[r2SCAN+rVV10] hexagonal WTe2 (tungsten ditelluride) (space group P-6m2, No. 187), freestanding sheet, 3-layer: theoretical smallest direct gap = 1.131 eV
[hybrid DFT (HSE06)] (10-11)-oriented trigonal MgBe2N2 surface (space group P-3m1, No. 164), 13.6 Å thick film: theoretical smallest direct gap = 3.695 eV
[HSEsol] (010)-oriented orthorhombic Ba2SeTe surface (space group Pmmn, No. 59), 10.2 Å thick film: theoretical smallest direct gap = 2.377 eV
[SOGGA] (100)-oriented monoclinic Ga3Al2Sb5 surface (space group C2, No. 5), 14.5 Å thick film: theoretical smallest direct gap = 0.423 eV [experimental value: Al0.4Ga0.6Sb (alloy, F-43m): band gap 1.16 eV (300 K, cast ingot, p-type 8.6e17 to 2.8e18 cm-3, optical)]
[HSE03] (010)-oriented monoclinic InGa2BAs4 surface (space group Cm, No. 8), 9.8 Å thick film: theoretical smallest direct gap = 1.290 eV
[hybrid DFT (HSE06)] (100)-oriented tetragonal Sr2TeH2 surface (space group I4/mmm, No. 139), 8.2 Å thick film: theoretical smallest direct gap = 1.246 eV
[r2SCAN+D4+SOC] orthorhombic BaTeI (space group Immm, No. 71): theoretical smallest direct gap = 1.334 eV
[DFT (r2SCAN)] In3GaAs4 (space group P3m1), (11-20) surface, 10.5 Å film: theoretical smallest direct gap = 1.181 eV [experimental value: bulk In0.75Ga0.25As (alloy, F-43m): band gap 0.57 eV (12 K, band-to-band photoluminescence peak)]
[HSE06+D3(BJ)] monoclinic Bi2In2Sb2Te9 (space group C2/m, No. 12), freestanding sheet, 2-layer: theoretical smallest direct gap = 0.774 eV
[HISS] rhombohedral SrTiF6 (strontium hexafluorotitanate) (space group R-3m, No. 166), (11-20)-oriented surface, 14.3 Å thick film: theoretical smallest direct gap = 7.825 eV
[DFT (r2SCAN)] (010)-oriented orthorhombic Rb2AgTaS4 surface (space group Fddd, No. 70), 16.9 Å thick film: theoretical smallest direct gap = 2.165 eV
[hybrid DFT (HSE06)] BaHfWN4 (space group P21/m), (110) surface, 7.9 Å film: theoretical smallest direct gap = 2.929 eV
[hybrid DFT (HSE06)] tetragonal RbCaCl3 (rubidium calcium chloride) (space group P4/mbm, No. 127): theoretical smallest direct gap = 6.670 eV
[HISS] (11-20)-oriented rhombohedral Sn3P4 surface (space group R-3m, No. 166), 10.2 Å thick film (remark: doubtful): theoretical smallest direct gap = 0.260 eV
[HSEsol] Ag5F4Br (space group I4/m): theoretical smallest direct gap = 1.846 eV
[DFT (PBEsol)] (010)-oriented orthorhombic In5PAsSb3 surface (space group Imm2, No. 44), 6.7 Å thick film (remark: doubtful: the gap is so narrow that the bands may be crossed or inverted): theoretical smallest direct gap = 0.392 eV
[sX-LDA] Sr2HgAsSb (space group Cmc21): theoretical smallest direct gap = 0.239 eV
[HISS] AgZnVO4, (100) film, about 8 Å thick, with Se for the outermost O: theoretical smallest direct gap = 2.715 eV
[hybrid DFT (HSE06)] (100)-oriented tetragonal TaVO5 surface (space group P4/n, No. 85), 13.6 Å thick film: theoretical smallest direct gap = 3.243 eV
[rSCAN] monoclinic LaAs2 (lanthanum diarsenide) (space group P2_1/c, No. 14), (001)-oriented surface, 20.3 Å thick film: theoretical smallest direct gap = 0.589 eV
[hybrid DFT (HSE06)] Ca2BiF (space group P21/c), (001) surface, 3.4 Å film: theoretical smallest direct gap = 1.493 eV
[DFT (r2SCAN)] (11-20)-oriented trigonal Al2BPAs2 surface (space group P3m1, No. 156), 9.4 Å thick film: theoretical smallest direct gap = 0.969 eV
[HSE12s] tetragonal HfZrO4 (HZO) (space group I4_1/amd, No. 141): theoretical smallest direct gap = 5.510 eV
[DFT (LDA)] (110)-oriented orthorhombic RbNbS3 surface (space group Cmc2_1, No. 36), 12.2 Å thick film: theoretical smallest direct gap = 0.291 eV
[hybrid DFT (HSE06)] MgHgS2 (space group Pna21): theoretical smallest direct gap = 2.364 eV
[hybrid DFT (HSE06)] (010)-oriented monoclinic Cu2HgSiSSe3 surface (space group Cm, No. 8), 12.0 Å thick film: theoretical smallest direct gap = 1.561 eV
[HISS+SOC] HgSe (space group Pmmn), (100) surface, 8.7 Å film: theoretical smallest direct gap = 1.643 eV [experimental value: bulk HgSe (F-43m): band gap 0.0 eV (zero-gap material)]
[HISS+SOC] YS2 (space group C2/m), (010) surface, 4.3 Å film: theoretical smallest direct gap = 3.562 eV
[DFT (r2SCAN)] Cd2ZnSe3 (space group P3m1), (11-20) surface, 10.5 Å film: theoretical smallest direct gap = 1.809 eV [experimental value: bulk Cd2ZnSe3 (alloy, P63mc): band gap 1.99 eV (295 K, photoluminescence)]
[hybrid DFT (HSE06)] orthorhombic RbMnO4 (rubidium permanganate) (space group Pnma, No. 62), (001)-oriented surface, 11.4 Å thick film: theoretical smallest direct gap = 3.552 eV
[r2SCAN+rVV10] LaOH (space group F-43m): theoretical smallest direct gap = 4.098 eV
[hybrid DFT (HSE06)] AgAlSe2 (space group P42/m), (101) surface, 4.3 Å film: theoretical smallest direct gap = 3.274 eV [experimental value: bulk AgAlSe2 (I-42d): band gap 2.55 eV]